Computed values

CaMn2P2 (P-3m1), -0.75% uniaxial strain along [0001] by HISS (remark: doubtful) → computed energy gap 0.54 eV
rhombohedral SrCO3 (R3m, No. 160) by r²SCAN → computed energy gap 5.07 eV
rhombohedral ordered In0.75Ga0.25Te0.5Se0.5 (R3m, No. 160), strained +0.75% in shear between [1-100] and [11-20] by HSE06+D3(BJ) → computed energy gap 0.52 eV
tetragonal Cs2PbClBr5 (I4mm, No. 107) by r²SCAN+rVV10 → computed energy gap 0.52 eV
tetragonal BaScF5 (P4/mmm, No. 123), constrained to the BaYF5 lattice by B1WC → computed energy gap 6.36 eV
tetragonal GaNbO4 (I-4, No. 82) by HSEsol → computed energy gap 6.63 eV
tetragonal Fr2RhF5 (P4/mmm, No. 123), -2% (001) biaxial strain by LDA → computed energy gap 0.00 eV
MgCdGe2P4 (I-4) by r²SCAN → computed energy gap 1.76 eV
rhombohedral ordered Cs0.5RbNa1.5As (R-3m, No. 166) by PBEsol+D3(BJ) → computed energy gap 0.30 eV
orthorhombic La2CuSi (Pmm2, No. 25) by mBEEF → computed energy gap 0.00 eV
tetragonal Rb2ZnSnTe4 (I-42m, No. 121) by DD-PBE0 → computed energy gap 1.65 eV
IrSn2 (I4/mcm), on the lattice of CoSn2 by HSE06 → computed energy gap 0.00 eV [experimental value: unstrained IrSn2 (Fm-3m): band gap = 0 eV (a metal, no gap)]
rhombohedral Sr2SbCl (R-3m, No. 166), constrained to the Sr2AsCl lattice by r²SCAN → computed energy gap 0.76 eV
monoclinic SrRu2S4O2 (C2, No. 5) by AM05 → computed energy gap 0.00 eV
MgZn3O4 (Cmmm), -2.4% uniaxial strain along [100] by WC → computed energy gap 1.40 eV [experimental value: Mg0.25Zn0.75O (alloy, wurtzite, P63mc): band gap = 3.8 eV (film, 300 K, optical absorption)]
tetragonal ordered Sn0.8Ge0.2S (I4, No. 79) by SOGGA11 → computed energy gap 0.46 eV